LDA predicts that a (110)-oriented surface of sinoite (disilicon dinitride oxide) (film thickness 4.7 Å) has a mean distance to the nearest neighbour of 1.630 Å, a distance between the film's outermost nuclei of 3.074 Å and a shortest distance between two atoms of 1.601 Å.

PBEsol gives the (100) surface of InAlN2 in Pmn21 (6.6 Å film) a surface energy of 1.63 J/m².

optB88-vdW predicts that a (110)-oriented tetragonal HfTaC2 surface in P4/mmm (film thickness 4.5 Å) has a work function of 3.31 eV.

MACE-MPA-0 (machine-learned potential) predicts that a (010)-oriented monoclinic ordered Sc0.5In0.5N surface in C2/m (film thickness 4.9 Å) has a surface energy of 2.00 J/m².

HSE06@PBE gives the (111) surface of CaF2 in Fm-3m (9.6 Å film) an electron affinity of 1.20 eV.

r2SCAN predicts that a (100)-oriented orthorhombic Sc3CoC4 surface in Immm (film thickness 8.5 Å) has a work function of 3.98 eV.

PBE predicts that the (110) surface of θ-Al2O3 in C2/m (8.6 Å film) has an ionization potential of 6.45 eV.

PBEsol predicts that orthorhombic NbVO4 in Cmmm has a volume of 10.8 Å³ per atom.

PBEsol gives arsenic on the germanium site (AsGe) in monoclinic ordered TaWGe0.5Si3.5 in Cm (site fraction 1/4) a substitution energy of -0.18 eV.

r2SCAN predicts that hexagonal Be3Ga in P-6m2 (remark: doubtful) has a density of states within about 0.4 eV of the Fermi level of 0.228 states/eV per atom.

optB88-vdW predicts that a (010)-oriented orthorhombic ordered TaAs0.5P0.5 surface in Imm2 (film thickness 6.7 Å) (remark: doubtful: it includes the strain energy of another functional's geometry) has a surface energy of 2.58 J/m².

PBEsol gives aluminum on the silicon site (AlSi) in monoclinic LaLuSi2O7 in C2 (25% Al doping) a calculated widest gap near the Fermi level of 4.533 eV and a calculated gap between filled and empty levels of 0.000 eV.

HSE06@PBE predicts that a (001)-oriented slab of magnesium monoxide (≈8-Å-thick layer) has a calculated band gap of 5.19 eV.

PBEsol gives a (10-10)-oriented hexagonal Ta2NbN3 surface in P-62m (film thickness 18.0 Å) a density of states within about 0.2 eV of the Fermi level of 0.307 states/eV per atom.

PBE predicts that a (110)-oriented tetragonal ordered Mg0.75Zn0.25O surface in P4/mmm (film thickness 4.3 Å) has an ionization potential of 4.93 eV.

PBE gives a (11-20)-oriented hexagonal MgFeB4 surface in P6/mmm (film thickness 9.0 Å) a net moment of 0.24 μB per atom.

r²SCAN0 gives a (100)-oriented orthorhombic Ga5NP3As surface in Imm2 (film thickness 3.8 Å) a calculated smallest direct gap of 2.376 eV.

HSE06 predicts that monoclinic yttrium orthoniobate in P2/c has a calculated smallest direct gap of 5.313 eV. Experimentally, YNbO4 (monoclinic fergusonite, C2/c) has a band gap of 4.56 eV (powder, 300 K, diffuse reflectance).

PW91 gives a (111)-oriented L12 Ni3Mn surface in Pm-3m (film thickness 8.1 Å) a net moment of 1.34 μB per atom.

r2SCAN predicts that rhombohedral ordered Rb0.5K0.5Sn4P3O12 in R3 (remark: doubtful: the result may have an error that comes from the set-up or the analysis) has a mean electron mass of 1.32 electron masses.

PBE predicts that nitrogen on the oxygen site (NO) (next to 2 Ru and 1 W) in orthorhombic WRuO4 in Cmmm (biaxial ε∥ = -2% on (010) ≡ {110}_tet, doping level 1/16) has a lattice constant a of 6.681 Å, a lattice constant b of 6.961 Å, a lattice constant c of 2.774 Å, a mean distance from the doped site to its 3 nearest neighbours of 1.909 Å and a change in volume per atom of 0.001 %.

vdW-DF-cx gives an isolated sheet of monoclinic In6Se5S in Cm (1 layer thick) an electron affinity of 4.38 eV.

PBEsol predicts that a (11-20)-oriented rhombohedral CdBe4S3Se2 surface in R3m (film thickness 7.2 Å) has an ionization potential of 6.04 eV.

SevenNet-0 (machine-learned potential) gives cubic rubidium fluoride in Fm-3m an energy of formation of -2.65 eV per atom. Measurements on it find a formation enthalpy of -558 kJ/mol (298 K, thermochemical tables).